Within r2SCAN, GaPdSc(11-20) (P-6m2) (film thickness 10.9 Å) is found to have a specific surface energy of 1.65 J/m2.

Within r2SCAN, Al8IrNi2Rh4Ru (Imm2) is found to have an average volume per atom of 12.9 Å³/atom.

When PbZrO3 (Pbam) is measured, the volume is 14.25 Å³/atom (300 K, diffraction). lead(II) zirconate (R-3) was studied in HSE06 (remark: doubtful: it relaxed to a cell whose proportions differ from the given one's by over 8%), where its average volume per atom equals 19.0 Å³/atom.

Hg4STe3 (P-4m2) was studied in r2SCAN, where its computed energy gap between occupied and unoccupied states equals 0.000 eV.

Ag2F6Mn (C2/m) was studied in HSE06, where its computed widest gap in the density of states around EF equals 2.714 eV, its computed energy gap between occupied and unoccupied states equals 2.714 eV and its largest local spin magnetic moment μ_spin equals 2.745 μ_B.

An oxygen atom occupying a nitrogen lattice site (next to 5 Ti and 1 Zr) in N5Nb2Ti2Zr (I4mm) (1/25 substitution) was studied in r2SCAN, where its a equals 3.102 Å, its c lattice constant equals 22.05 Å, its avg. dopant–NN distance (6 neighbors) equals 2.289 Å and its volumetric strain based on volume per atom equals 0.191 %.

Within r2SCAN+D3(BJ)-ATM, O6SbSr2Y(11-20) (R-3) (film thickness 8.8 Å) is found to have a specific surface energy of 1.45 J/m2.

Within r2SCAN, a ruthenium atom occupying a hafnium lattice site (15-fold site) in AlHf3N (Cmcm) (1/18 substitution) is found to have an a of 3.291 Å, a length of lattice vector b of 11.27 Å, a c lattice constant of 8.802 Å, an avg. dopant–NN distance (2 neighbors) of 2.345 Å and a volumetric strain based on volume per atom of -1.741 %.

Within PBEsol, Tl substituting for In in AgZnInSe3 (Cm) (1 in 6) is found to have a substitution energy E_sub of 0.91 eV.

A nitrogen atom occupying a sulfur lattice site in Cu2GeSSe2 (Cm) (1/6 substitution) was studied in HSE06, where its computed widest gap in the density of states around EF equals 1.133 eV and its computed energy gap between occupied and unoccupied states equals 0.000 eV.

Within PBEsol, a copper atom occupying an indium lattice site in CsCl-type InRh (1/16 substitution) is found to have an average DOS within approximately ±0.4 eV of the Fermi level of 0.427 states/eV per atom.

Within r2SCAN, Ag3In8Zn(111) (Pm-3m) (film thickness 11.3 Å) (remark: doubtful) is found to have an average DOS within approximately ±0.2 eV of the Fermi level of 0.425 states/eV per atom.

A neutral phosphorus vacancy in LiPSr (P63/mmc) (24 atoms per supercell) was studied in DD-RSH-CAM, where its computed widest gap in the density of states around EF equals 1.050 eV, its computed energy gap between occupied and unoccupied states equals 0.000 eV, its net spin magnetisation per cell equals 1 μ_B and its largest local spin magnetic moment μ_spin equals 0.027 μ_B.

Within HSE06, Cu3Ti(100) (Pmmn) (film thickness 4.3 Å) is found to have an electron work function of 4.15 eV.

A carbon atom occupying a nitrogen lattice site in BiNOTh2 (I-4m2) (1/5 substitution) was studied in r2SCAN, where its a equals 4.087 Å, its c lattice constant equals 13.20 Å, its avg. dopant–NN distance (4 neighbors) equals 2.363 Å and its volumetric strain based on volume per atom equals 1.448 %.

Within r2SCAN, a cobalt atom occupying a nickel lattice site (4-fold site) in CaGa2La2Ni4 (C2/m) (1/12 substitution) is found to have an average DOS within approximately ±0.4 eV of the Fermi level of 0.654 states/eV per atom.